{"compound": "cubic Pd3S4", "space_group": "Fd-3m", "system": "chlorine substitutional on sulfur (Cl_S), 1 of 32 replaced", "method": "HSE06", "ΔE_sub [eV]": 0.34}
{"compound": "RhSn2", "space_group": "I4/mcm", "system": "Nb substituting for Rh, 1 in 8", "method": "r2SCAN", "near-Fermi-level density of states (DOS, window half-width ≈ 0.4 eV) [states/eV per atom]": 0.382}
{"compound": "Ta2Sn3SSe9", "space_group": "P3m1", "system": "neutral Ta vacancy (site 1 of 2), 45-atom cell", "method": "rev-vdW-DF2", "near-Fermi-level density of states (DOS, window half-width ≈ 0.4 eV) [states/eV per atom]": 0.315}
{"compound": "orthorhombic La2RuN3", "space_group": "Immm", "system": "oxygen substitutional on nitrogen (O_N) (next to 2 Ru), 1 of 15 replaced", "method": "r2SCAN", "lattice parameter a [Å]": 3.677, "cell length b [Å]": 3.836, "c lattice constant [Å]": 13.13, "average distance from the dopant site to its 2 nearest neighbors [Å]": 2.077, "change in average atomic volume [%]": 0.132}
{"compound": "orthorhombic V4C2Si", "space_group": "Cmcm", "system": "antimony substitutional on silicon (Sb_Si), 1 of 6 replaced", "method": "r2SCAN", "near-Fermi-level density of states (DOS, window half-width ≈ 0.4 eV) [states/eV per atom]": 0.594}
{"compound": "MnAl", "space_group": "P4/mmm", "experiment": "MnAl (τ, P4/mmm): ordered moment = 1.94 μB (for Mn)", "method": "r2SCAN", "near-Fermi-level density of states (DOS, window half-width ≈ 0.4 eV) [states/eV per atom]": 0.505, "spin polarisation of the electronic states near the Fermi level [%]": -44.48, "largest local magnetic moment (spin contribution) [μB]": 2.640}
{"compound": "cristobalite-type GeO2", "space_group": "P41212", "system": "scandium substitutional on germanium (Sc_Ge), 1 of 8 replaced", "method": "PBEsol", "remark": "doubtful: this method may have relaxed the cell to another structure than the given one", "largest local magnetic moment (spin contribution) [μB]": 0.195}
{"compound": "cubic Ca6Sn2O", "space_group": "Fm-3m", "method": "PBEsol", "atomic volume [Å³/atom]": 25.7}
{"compound": "chalcopyrite CuBS2", "experiment": "a = 5.044, c = 8.947 Å (powder X-ray diffraction)", "method": "PBEsol", "lattice parameter a [Å]": 4.939, "c lattice constant [Å]": 9.023}
{"compound": "trigonal BaRuSbO6", "space_group": "P312", "system": "neutral hydrogen interstitial defect (H_i), 27-atom simulation cell", "method": "r2SCAN", "maximum atomic displacement in the host lattice [Å]": 0.234}
{"compound": "Sr3Zn2Sn4", "system": "thin film exposing the (110) face, thickness ≈ 9 Å, indices referred to the ordered cell", "method": "HSE06", "near-Fermi-level density of states (DOS, window half-width ≈ 0.2 eV) [states/eV per atom]": 0.404}
{"compound": "tetragonal ordered SrPt2Ga0.5Al1.5", "space_group": "P-4m2", "system": "neutral aluminum monovacancy (V_Al) (5-fold site), 30-atom simulation cell", "method": "r2SCAN+D3(BJ)-ATM", "near-Fermi-level density of states (DOS, window half-width ≈ 0.4 eV) [states/eV per atom]": 0.431}
{"compound": "hexagonal MoTe2", "space_group": "P-6m2", "system": "2D slab, thickness 1 layer", "method": "rVV10", "hole effective mass mh* harmonically averaged over directions [m_e]": 0.702}
{"compound": "majindeite (Mg2Mo3O8)", "system": "bismuth substitutional on magnesium (Bi_Mg) (6-fold site), 1 of 4 replaced", "method": "r2SCAN", "remark": "doubtful: this method may have relaxed the cell to another structure than the given one", "ΔE_sub [eV]": 4.45}
{"compound": "triclinic MoCo3Si2Ge2", "space_group": "P1", "method": "PET-OMat-S (machine-learned potential)", "formation enthalpy [eV per atom]": -0.26}
{"compound": "bowieite (Rh2S3)", "system": "phosphorus substitutional on sulfur (P_S) (site 1 of 2), 1 of 24 replaced", "method": "r2SCAN", "ΔE_sub [eV]": 0.59}
{"compound": "rhombohedral Sc4Pt2Zn", "space_group": "R-3m", "system": "magnesium substitutional on scandium (Mg_Sc) (11-fold site), 1 of 16 replaced", "method": "PBEsol", "ΔE_sub [eV]": 0.12}
{"compound": "cubic BaPbUCoO6", "space_group": "F-43m", "method": "PBEsol", "atomic volume [Å³/atom]": 13.8}
{"compound": "tetragonal Ag2TlAlS4", "space_group": "I-4", "method": "OFR2", "atomic volume [Å³/atom]": 22.9}
{"compound": "trigonal Rh2In2Sn", "space_group": "P-3m1", "method": "PET-OMAD-S (machine-learned potential)", "softest optical mode frequency at q = 0 (negative if unstable) [cm^-1]": 109.2}
{"compound": "tetragonal Hf2AgCu", "space_group": "P4mm", "system": "neutral hafnium monovacancy (V_Hf) (next to 4 Ag, 2 Cu and 8 Hf), 32-atom supercell, referenced to the pure elements", "method": "r2SCAN+SOC", "remark": "doubtful: it includes the strain energy of another functional's geometry", "energy of formation [eV]": 3.05}
{"compound": "4H-SiC", "system": "lead substitutional on silicon (Pb_Si) (site 1 of 2), 1 of 36 replaced", "method": "PBEsol", "ΔE_sub [eV]": 4.88}
{"compound": "Nb2Cu3Al", "space_group": "P63/mmc", "system": "neutral Cu vacancy, 36-atom cell, from the pure elements", "method": "r2SCAN", "energy of formation [eV]": 1.82}
{"compound": "TaVAl6", "space_group": "P4/mmm", "system": "Ge substituting for Al (next to 8 Al and 4 V), 16.7% Ge", "method": "HSE06", "near-Fermi-level density of states (DOS, window half-width ≈ 0.4 eV) [states/eV per atom]": 0.300}